Calculated properties

Within r²SCAN, rhombohedral NaNbF6 (sodium hexafluoroniobate) (R-3) is found to have a cell volume per atom of 16.9 Å³/atom. As measured, K3Nb3O6(BO3)2 (P31m) has a volume of 13.16 Å³/atom (diffraction). K3Nb3O6(BO3)2 (P31m) was studied in r2SCAN+rVV10, where its cell volume per atom equals 13.1 Å³/atom. LaPtInSn2 (P4/nmm) was studied in r²SCAN, where its cell volume per atom equals 25.5 Å³/atom. In the lab, Ni3Gd (R-3m) shows a volume of 14.70 Å³/atom (diffraction). rhombohedral Ni3Gd (R-3m) was studied in r²SCAN, where its cell volume per atom equals 14.3 Å³/atom. Experiment gives KNO2 (Cm) a volume of 18.41 Å³/atom (diffraction). Within r2SCAN+rVV10, orthorhombic KNO2 (potassium nitrite) (Imm2) is found to have a cell volume per atom of 17.8 Å³/atom. Within r²SCAN, trigonal ZnPb3Ge5O14 (P321) is found to have a cell volume per atom of 13.6 Å³/atom. In the lab, ThSe2 (Pnma) shows a volume of 25.41 Å³/atom (diffraction). cubic ThSe2 (thorium diselenide) (Fm-3m) was studied in r2SCAN+rVV10, where its cell volume per atom equals 28.1 Å³/atom. Within r²SCAN, monoclinic NpO3 (neptunium trioxide) (C2/c) is found to have a cell volume per atom of 17.6 Å³/atom. Zn2GeS4 (I-4) was studied in r2SCAN+rVV10, where its cell volume per atom equals 20.3 Å³/atom.